Within r2SCAN meta-GGA, the cadmium mercury zinc sulfide CdHgZn2S4 (P3m1, trigonal) is found to have a hole mass (harmonic mean over directions) of 0.399 m_e.
kotulskite (palladium monotelluride) (P63/mmc, hexagonal) was studied in PET-MAD-S 1.6 (machine-learned potential), where its volume equals 21.9 Å³ per atom. As measured, it has a volume of 21.17 Å³/atom (diffraction).
the copper silver oxide CuAg7O4 (R-3m, rhombohedral) (+2% biaxial strain in the (10-10) plane) was studied in BLYP+D3(BJ), where its volume equals 17.5 Å³ per atom.
the beryllium cadmium mercury selenide Be2Cd2HgSe5 (P3m1, trigonal) was studied in PET-MAD-S 1.6 (machine-learned potential), where its shear modulus (Hill average) equals 19.28 GPa, its Young's modulus (Hill average) equals 51.57 GPa, its elastic constant C11 equals 69.95 GPa, its elastic constant C12 equals 37.41 GPa, its elastic constant C13 equals 37.09 GPa and its elastic constant C33 equals 127.3 GPa.
Within DFT (PBE), Zn2SnGeO6 (R3) (-1.5% biaxial strain in the (0001) plane) is found to have a lattice constant a of 5.144 Å, a lattice constant c of 13.95 Å, a density of 6.516 g/cm³, a mean distance to the nearest neighbour of 1.954 Å, a shortest distance from Zn to its first shell of neighbours of 1.989 Å and a longest distance from Zn to its first shell of neighbours of 2.006 Å.
Within GFN1-xTB (tight binding), ordered In0.8Al0.2P (R3m, rhombohedral) (+1% uniaxial strain along [0001]) is found to have a volume of 25.5 Å³ per atom.
the zirconium molybdenum carbide ZrMoC2 (R-3m, rhombohedral) (-3.6% uniaxial strain along [0001], other dimensions held) was studied in DFT-LDA, where its computed band gap equals 0.00 eV.
Within PBE+D3(BJ), the potassium lanthanum tin oxide KLaSn2O6 (P4/mmm, tetragonal) (+2.25% shear strain between [110] and [001]) is found to have a computed band gap of 1.38 eV.
tetragonal lithium indium oxide (-3.6% biaxial strain in the (001) plane) was studied in DFT (PBEsol), where its volume equals 11.0 Å³ per atom.
Within PBE+D3(BJ), the zirconium tin telluride ZrSnTe4 (P3m1, trigonal) (+1.6% biaxial strain in the (0001) plane) is found to have a strain normal to the (0001) plane of -1.271 %.
Within PET-OMat-S (machine-learned potential), ordered Hf0.5Zr0.5Se2 (I-4m2, tetragonal) (+0.75% biaxial strain in the (001) plane) is found to have a volume of 27.3 Å³ per atom.
gamma-CuTi-type AgZr was studied in DFT (PBEsol), where its lowest optical phonon at the zone centre (negative if imaginary) equals 129.0 cm⁻¹.
Within RPBE, the Co-Ni-Cu-In compound CoNiCuIn (F-43m, cubic) is found to have a net magnetic moment of 0.41 μB per atom.
Within DFT (PBEsol), β-lead(II) fluoride (+1.2% biaxial strain in the (001) plane) is found to have a volume of 16.8 Å³ per atom. In the lab, unstrained PbF2 (Fm-3m) shows a volume of 17.38 Å³/atom (diffraction).
InTe (R3m) was studied in MACE-MPA-0+D3(BJ) (machine-learned potential), where its volume equals 35.2 Å³ per atom. As measured, InTe (Fm-3m) has a volume of 29.22 Å³/atom (diffraction).
Within PBE+D3(BJ), CuAu-ordered GaAlN2 (P-4m2) (remark: without LO-TO splitting) is found to have a highest zone-center phonon frequency of 688 cm⁻¹.
MgCdZn2Si2O8 (C2) (-0.5% biaxial strain in the (010) plane) was studied in SCAN (remark: doubtful), where its hole mass (harmonic mean over directions) equals 2.855 m_e.
GeSiO4 (Pmn21) (+3% shear strain between [001] and [100]) was studied in DFT (PBEsol), where its computed smallest direct gap equals 2.889 eV.
Within DFT (PBE), the Fe-Co-Pd compound Fe4Co3Pd (Cmmm, orthorhombic) (on the lattice of Fe4Co3Ni) is found to have a net magnetic moment of 2.08 μB per atom.
A sheet of NbWMo2S5Se3 was studied in vdW-DF-cx (remark: doubtful), where its work function equals 5.71 eV.
Within PET-MAD-S 1.6 (machine-learned potential), B27 titanium monosilicide (-0.75% uniaxial strain along [001]) is found to have a volume of 14.8 Å³ per atom.
Within r2SCAN meta-GGA, the lead zirconium tin oxide Pb3ZrSn2O9 (Pmm2, orthorhombic) (-0.5% biaxial strain in the (001) plane) is found to have a lattice constant a of 4.087 Å, a lattice constant b of 12.22 Å, a lattice constant c of 4.192 Å, a density of 8.682 g/cm³, a mean distance to the nearest neighbour of 2.129 Å and a shortest distance from O to its first shell of neighbours of 1.974 Å.
the Fe-Pt-Ni compound FePtNi6 (P4/mmm, tetragonal) (+1.5% uniaxial strain along [001]) was studied in EAM (force field), where its energy relative to the unstrained cell equals 0.712 meV/atom and its uniaxial stress, positive in tension equals 1.409 GPa.
Within SevenNet-l3i5+D3(BJ) (machine-learned potential), Cd3Se2Te2Zn (P3m1, trigonal) is found to have a bulk modulus of 46 GPa.